monoclinic Na₃Ag₂Cl₅ in C2/m, no. 12 by DFT-LDA => theoretical widest gap near the Fermi level 2.240 eV, theoretical gap between filled and empty levels 2.240 eV
orthorhombic ordered In₀.₅Ga₀.₅N in Pmn2₁, no. 31, (100) surface, film thickness 8.4 Å by GGA-PBEsol => ionization potential 5.51 eV
SiSSe in P3m1 by MACE-MPA-0+D3(BJ) (machine-learned potential) => volume 19.5 Å³ per atom
tetragonal ordered InSb₀.₅As₀.₅ in P4̄m2, no. 115, (100) surface, film thickness 6.8 Å by GGA-PBE => theoretical band gap 0.31 eV [measured: InSb0.5As0.5 (alloy, zinc blende, F-43m): band gap = 0.11 eV (film, 5 K, magneto-infrared transmission)]